{"formula": "FeAgSe2", "sg": "I-42d, No. 122", "case": "constrained to the AgFeS2 lattice", "xc": "AM05", "electronic DOS in a window of about ±0.2 eV centered on the Fermi energy [states/eV per atom]": 0.313, "maximum site-projected spin moment [Bohr magnetons]": 2.893}
{"formula": "Cu5Mg", "sg": "P-62m, No. 189", "xc": "HSEsol", "computed E_gap [eV]": 0.00}
{"formula": "Pb2SSe2Te", "sg": "P3m1", "xc": "r2SCAN meta-GGA", "electronic DOS in a window of about ±0.2 eV centered on the Fermi energy [states/eV per atom]": 0.180}
{"formula": "ZrSi2-type HfGe2", "case": "-1.5% (010) biaxial strain", "xc": "MACE-MPA-0 (machine-learned potential)", "energy relative to the unstrained structure [meV atom⁻¹]": 6.747, "⟨σ∥⟩ (tension positive) [GPa]": -4.148}
{"formula": "RhMoV6", "sg": "Cmmm, No. 65", "xc": "r2SCAN+SOC", "formation energy per atom [eV atom⁻¹]": -0.23}
{"formula": "beta-Ga2O3", "sg": "C2/m, No. 12", "case": "+1.2% (100) biaxial strain", "xc": "r2SCAN meta-GGA", "volume per atom [Å³ per atom]": 10.6, "experiment": "unstrained Ga2O3 (C2/m): volume 10.44 Å³/atom (273 K, diffraction)"}
{"formula": "Ga2In2BN5", "sg": "I-4m2, No. 119", "xc": "TASK", "average electron effective mass [m_e]": 0.17}
{"formula": "Ca2SnS3", "sg": "P-3m1", "xc": "r2SCAN meta-GGA", "remark": "without LO-TO splitting", "top zone-centre optical mode [1/cm]": 303}